- LiRb₂N [P4̄m2]: DFT-LDA average volume per atom 25.6 Å3/atom
- Cu₂TlGaSe₄ [I4̄2m]: DFT (PBEsol) average volume per atom 23.2 Å3/atom
- TiV₅C₃ [R3]: r2SCAN+SOC average volume per atom 11.1 Å3/atom
- Mg₂CdZnO₄ [R3m]: MACE-MPA-0 (machine-learned potential) average volume per atom 10.7 Å3/atom
- TiAl₂Si [Cmcm]: HSE06 hybrid DFT average volume per atom 15.3 Å3/atom
- rock-salt CrN [Fm-3m]: HSE06 hybrid DFT average volume per atom 9.1 Å3/atom [experimental value: volume = 8.92 Å³/atom (diffraction)]
- Cu₂MgGeS₂Te₂ [Fmm2]: SevenNet-l3i5 (machine-learned potential) average volume per atom 24.1 Å3/atom
- Cu₂CdSnSSe₃ [Cm]: r2SCAN+rVV10 average volume per atom 23.3 Å3/atom
- MgZn5Y4Mn2 [I4mm]: PET-OMat-S (machine-learned potential) average volume per atom 20.4 Å3/atom
- alpha-tetraphosphorus pentasulfide: rVV10 average volume per atom 23.9 Å3/atom [experimental value: P4S5 (P21/m): volume = 23.20 Å³/atom (diffraction)]
- NaCuHgSnSe₄ [I4̄], ε_biax = +2.4% in the (110) plane: r2SCAN meta-GGA average volume per atom 28.2 Å3/atom
- CuPdP [F4̄3m]: r2SCAN meta-GGA average volume per atom 14.5 Å3/atom
- Sr₂CaPbTe₄ [P2/m], [001] axis strained uniaxially by +1.5%: MACE-MPA-0 (machine-learned potential) average volume per atom 36.3 Å3/atom
- BaPbHf₂O₆ [Cm]: DFT (PBEsol) average volume per atom 15.6 Å3/atom
- InGa₃Al₃As₇ [R3m]: r2SCAN meta-GGA average volume per atom 23.6 Å3/atom
- CsRbK₂CdAs₂ [R3m]: HSE06 hybrid DFT average volume per atom 43.0 Å3/atom
- Sr₂HfS₄ [Pbam]: DFT (PBEsol) average volume per atom 24.1 Å3/atom
- Ge₂Nb₄GaSiSb₄ [I4̄2m]: r2SCAN-L average volume per atom 19.0 Å3/atom
- L10 PtMn, [001] axis strained uniaxially by -0.8%: r2SCAN+rVV10 average volume per atom 14.6 Å3/atom [experimental value: unstrained PtMn (P4/mmm): volume = 13.79 Å³/atom (diffraction)]
- Hf₃MoZr₂C₂N₄ [Amm2]: PET-OMat-S (machine-learned potential) average volume per atom 11.9 Å3/atom
- NaIrS₂ [R3̄m]: DFT-LDA average volume per atom 17.1 Å3/atom
- MnZnO₂ [P4̄m2]: r2SCAN meta-GGA average volume per atom 12.5 Å3/atom
- aluminum nitride [P4₂/mnm], ε_biax = +2% in the (110) plane: MEAM (force field) (remark: doubtful: it relaxed to a cell whose proportions differ from the given one's by over 8%) average volume per atom 11.0 Å3/atom [experimental value: unstrained AlN (P63mc): volume = 10.43 Å³/atom (diffraction)]
- Ti3Zn2Ge [P4/mmm]: PET-OMat-S (machine-learned potential) average volume per atom 15.6 Å3/atom